Formula; Space group; System; Theory; Remark; Result; experimental value
In2AlGaN3As; Cm; -; PBEsol+D3(BJ); -; density of states within about 0.2 eV of the Fermi energy 0.108 states/eV per atom; -
anatase-type SnO2; -; -; HSE06; -; calculated minimum direct band gap 3.269 eV; SnO2 (P42/mnm): band gap = 3.6 eV (n-type)
MgSiO3 ilmenite; -; -; PBEsol; -; "theoretical density 3.773 g/cm^3; mean nearest-neighbour distance 1.818 Å; lattice parameter a 4.748 Å; cell length c 13.58 Å; minimum distance from Mg to any other atom 1.996 Å"; density = 3.795 g/cm³ (ilmenite structure, 298 K), a = 4.728, c = 13.558 Å (single crystal, single-crystal X-ray diffraction)
Ga2Sb2SeTe5; Cm; -; LDA; -; density of states within about 0.2 eV of the Fermi energy 0.359 states/eV per atom; -
LuFe2O4; C2/m; +1% biaxial strain in the (001) plane; PW91; -; largest local magnetic moment (spin contribution) 3.642 μ_B; -
AuGa3; Amm2; +1.5% biaxial strain in the (001) plane; r2SCAN; -; density of states within about 0.2 eV of the Fermi energy 0.345 states/eV per atom; -
SiSn; Cm; -; r2SCAN; doubtful: it includes the strain energy of another functional's geometry; enthalpy of formation 0.1 eV/atom; -
TlPbI3; Cmcm; +1.5% shear strain between [001] and [100]; LDA; -; average electron effective mass 0.35 m0; -
InBiF4; Cmmm; -; RPBE; -; average electron effective mass 0.72 m0; -
GaNbC2; P6_3mc; +1.5% biaxial strain in the (11-20) plane; PBEsol; doubtful; strain energy E_s 3.783 meV atom⁻¹; -
TiTe; Fm-3m; -; PBE; "not the ground state; doubtful"; Fermi velocity averaged over the Fermi surface 2.543 10⁵ m/s; -
Sn4S2SeTe; -; sheet, on the lattice of Ge4S2SeTe; HSE06; -; calculated band gap 1.4 eV; -
Cu2NiSn; F-43m; at 15 GPa; PBE; -; "lattice parameter a 5.888 Å; theoretical density 9.909 g/cm^3; mean nearest-neighbour distance 2.549 Å; minimum first-shell distance around Ni 2.549 Å; distance from Ni to its farthest first-shell neighbor 2.549 Å; volumetric strain -8.795 %"; -
Si2GeO6; C222; -0.8% biaxial strain in the (001) plane; PBE0@PBE; -; calculated minimum direct band gap 7.380 eV; -
MgZn3O4; P3m1; -1.6% biaxial strain in the (0001) plane; r2SCAN; -; "lattice parameter a 3.199 Å; cell length c 10.53 Å; theoretical density 5.060 g/cm^3; mean nearest-neighbour distance 1.961 Å; minimum first-shell distance around Zn 1.963 Å; distance from Zn to its farthest first-shell neighbor 1.975 Å"; -
InGa3TeSe3; P3m1; +3% uniaxial strain along [11-20]; PBE+D3(BJ); without LO-TO splitting; highest Γ-point phonon frequency 283 cm^-1; -
NiP2TiSe6; C2; -; rev-vdW-DF2; doubtful: the gap is so narrow that the bands may be crossed or inverted; calculated minimum direct band gap 0.312 eV; -
TiSeTe; -; nanosheet; PBE; doubtful; vacuum work function 4.8 eV; -
Na4LiF5; I4/mmm; -; HSE06+D3(BJ); -; calculated minimum direct band gap 8.239 eV; -
NbO2; Imma; -; PBEsol; -; "theoretical density 4.048 g/cm^3; mean nearest-neighbour distance 1.931 Å; lattice parameter a 4.121 Å; unit cell dimension b 6.792 Å; cell length c 7.323 Å; mean bond length between the Nb site and its 5 nearest neighbours 1.983 Å"; NbO2 (tetragonal, I41/a): density = 5.9 g/cm³ (theoretical density)
fluorite MgF2; Fm-3m; -1% uniaxial strain along [110]; PET-OMAD-S (machine-learned potential); -; "strain energy E_s 0.113 meV atom⁻¹; longitudinal stress in uniaxial tension (+) or compression (−) -0.395 GPa"; -
Ga2InC2; I4/mmm; -; LDA; -; density of states within about 0.2 eV of the Fermi energy 0.427 states/eV per atom; -
Pt3Cd3Sn2; Pm; +2% uniaxial strain along [001]; PBEsol; -; "distance from Sn to its farthest first-shell neighbor 2.952 Å; strain averaged over the two transverse directions -0.632 %"; -
ScInAlN3; P2_1; -; PBE; -; energy relative to the Cc ordering 0.115 meV atom⁻¹; -
Y3In4N7; C2/m; -; PBE; doubtful: it includes the strain energy of another functional's geometry; enthalpy of formation -0.6 eV/atom; -
CoCu; R-3m; -; PBEsol; -; "theoretical density 9.364 g/cm^3; mean nearest-neighbour distance 2.458 Å; lattice parameter a 2.458 Å; cell length c 12.46 Å; minimum distance from Cu to any other atom 2.458 Å"; -
high tridymite (SiO2); -; at 4 GPa; PBE; -; average electron effective mass 0.60 m0; SiO2 (amorphous): electron mass = 0.5 m_e (film, tunnelling effective mass, thermally grown thin oxide, Fowler-Nordheim tunnelling)
TiSi2C3; P3m1; -2.25% biaxial strain in the (0001) plane; PBEsol; -; "lattice parameter a 3.078 Å; cell length c 15.83 Å; theoretical density 3.581 g/cm^3; mean nearest-neighbour distance 1.892 Å; minimum first-shell distance around Ti 1.956 Å; distance from Ti to its farthest first-shell neighbor 2.074 Å"; -
FeB-type TiSi; Pnma; +1.6% uniaxial strain along [010]; AM05; -; "density of states within about 0.2 eV of the Fermi energy 0.291 states/eV per atom; strain energy E_s 2.435 meV atom⁻¹; longitudinal stress in uniaxial tension (+) or compression (−) 3.453 GPa"; -
WRe3S3Se5; Pm; -; vdW-DF; -; calculated band gap 0.0 eV; -
HfPt3S7Se; P3m1; at 4.5 GPa; PBE+D3(BJ); -; calculated band gap 0.0 eV; -
Mg4GeSiO8; F-43m; on the lattice of Mg4SnSiO8; PBEsol; without LO-TO splitting; highest Γ-point phonon frequency 725 cm^-1; -